First-principles data

At the DFT (LDA) level, a Ga substitutional on Sn (Ga_Sn) (site 2 of 3) in Sn3Ge3N8 (space group Pm) (1 out of 6) shows a cell parameter a of 8.318 Å, a b-axis length of 3.200 Å, a unit cell dimension c of 8.427 Å, an average distance from the dopant site to its 4 nearest neighbors of 1.887 Å and a change in average atomic volume of -1.420 %.
According to DFT-PBEsol, In2NAs (space group R3m) has an atomic volume of 21.3 Å^3/atom.
Experimentally, InP (F-43m) has a volume of 25.41 Å³/atom (diffraction). At the DFT-PBE level, rock-salt InP (space group Fm-3m) shows an atomic volume of 21.3 Å^3/atom.
According to DFT-r2SCAN, Mo substituting for Hf in HfTiSi4 (space group F222) (1 in 6) has an average DOS within approximately ±0.4 eV of the Fermi level of 0.280 states/eV per atom.
At the DFT-r2SCAN level, the (010) surface of CuInSeS (space group Cc) (film thickness 11.9 Å) shows an average nearest-neighbor distance of 2.351 Å, a slab thickness between the outermost nuclei of 10.35 Å and a minimum distance between any two atoms of 2.202 Å.
At the DFT-PBEsol level, neutral Te on the Ge site (Te_Ge) in cubic GeTe (32-atom host supercell) (remark: doubtful) shows an average DOS within approximately ±0.4 eV of the Fermi level of 0.245 states/eV per atom.
According to DFT-PBEsol, a neutral Ge vacancy in MgGeN2 (space group P3m1) (under +2% of biaxial strain in the (0001) plane (on the ordered crystal's own axes), 36-atom cell) has a maximum displacement of a host atom from its unrelaxed position of 0.453 Å.
At the DFT-PBEsol level, a slab model of the (001) surface of HfO2 (thickness of about 8 Å, with substitution of the outermost Hf by V) shows an average nearest-neighbor distance of 1.900 Å, a thickness between the outermost atoms of 6.138 Å and a nearest-neighbor distance between a substituted site and the rest of the film of 1.788 Å.
According to DFT-r2SCAN, La4Sb3 (space group I-43d) (remark: doubtful) has an average DOS within approximately ±0.4 eV of the Fermi level of 0.914 states/eV per atom.
At the DFT-PBE level, the (010) surface of TaNbP2 (space group Pmm2) (film thickness 14.9 Å) shows an average DOS within approximately ±0.2 eV of the Fermi level of 0.394 states/eV per atom.
According to rSCAN, IrPtCo2Ni4Si8 (space group Cm) has an average DOS within approximately ±0.4 eV of the Fermi level of 0.283 states/eV per atom.
According to DFT-PBEsol, CsKAgBiBr6 (space group F-43m) has a formation energy of -1.21 eV/atom.